First-principles data

Within r²SCAN, CaSb2TiO6 in R3 is found to have a static relative permittivity of 13.3.
Within MS0, Mg2SiO4 in Cmc2_1 (ε_biax = +2.4% in the (001) plane) is found to have a V/N of 9.0 Å³ per atom. In the lab, unstrained Mg2SiO4 (Pnma) shows a volume of 10.37 Å³/atom (298 K, diffraction).
YHBrI in P6_3mc was studied in r2SCAN+D3(BJ), where its hole effective mass (harmonic mean over directions) equals 0.930 mₑ.
Mn2InP2 in Cmmm (on the lattice of Mn2InB2) was studied in PET-OMat-S (machine-learned potential) (remark: without LO-TO splitting), where its highest phonon wavenumber at q = 0 (without LO–TO splitting) equals 589 1/cm.